DFT results

Formula & Symmetry & Case & observed & Theory & Remark & Average volume per atom [Å³ per atom] \\
\hline
ZrTaSi2 & Pm & - & - & PBEsol & - & 16.1 \\
TbYNi$_{4}$ & F$\bar{4}$3m & -2% equibiaxial strain in (001) & - & PET-OMat-S (machine-learned potential) & - & 15.0 \\
Sn$_{2}$Pb$_{3}$Si$_{3}$ & Pm & -1.6% equibiaxial strain in (001) & - & PBE & - & 31.3 \\
Ca$_{2}$WN$_{2}$ & C2/m & +3% equibiaxial strain in (100) & - & PBE & - & 17.7 \\
SrB$_{6}$ & Pm$\bar{3}$m & - & - & vdW-DF-C09 & - & 10.7 \\
TaNbAsP & Imm2 & -2.4% biaxial strain in the (010) plane & - & PET-OMAD-S (machine-learned potential) & - & 15.9 \\
tetragonal BaTiO$_{3}$ & P4mm & +0.5% equibiaxial strain in (001) & unstrained BaTiO3 (P4mm): volume 12.85 Å³/atom (diffraction) & rigid-ion Morse (force field) & doubtful & 12.9 \\
CoAlNi & P3m1 & - & - & MACE-MPA-0 (machine-learned potential) & - & 11.9 \\
Ge$_{3}$As$_{4}$ & I$\bar{4}$3d & - & - & SevenNet-l3i5 (machine-learned potential) & - & 24.0 \\
wurtzite ZnTe & - & - & volume 27.59 Å³/atom (diffraction) & r2SCAN & - & 28.4 \\
IrNi2Si6 & P-3m1 & - & - & rVV10 & - & 14.5 \\
rock-salt HfN & Fm-3m & - & volume 11.53 Å³/atom (diffraction) & LDA & - & 11.1 \\
PbCdTe$_{2}$ & Imma & - & - & PET-MAD-S 1.6 (machine-learned potential) & - & 31.6 \\
CuRh2P2I2 & F-43m & - & - & PBE & - & 22.6 \\
TaW$_{2}$MoS$_{8}$ & Pmm2 & uniaxial [100] strain of +1.6% & - & PBE+D3(BJ) & - & 17.8 \\
GeSi$_{11}$ & P$\bar{4}$m2 & +2.4% equibiaxial strain in (001) & - & Tersoff (force field) & - & 20.7 \\
ZnSnS$_{3}$ & R$\bar{3}$ & - & - & PBE+D3(BJ) & - & 20.9 \\
SrPbZr$_{2}$O$_{6}$ & I$\bar{4}$2m & - & - & SevenNet-0 (machine-learned potential) & - & 14.5 \\
rhombohedral Bi & R-3m & - & volume 35.38 Å³/atom (diffraction) & MS2 & - & 34.0 \\
Pb2HfNbO6 & P4/mmm, no. 123 & - & - & PBEsol & - & 13.5 \\
NbPI & P-6m2 & at 1.5 GPa & - & rev-vdW-DF2 & - & 22.2 \\
Sn2SSe & Pmc21 & - & - & rev-vdW-DF2 & - & 26.0 \\
Li2HgGeO4 & #20 & uniaxial strain ε = +3% along [010] & - & PBEsol & - & 12.7 \\
Ge$_{2}$STe & Cm & -1% equibiaxial strain in (001) & - & PBE & - & 24.8 \\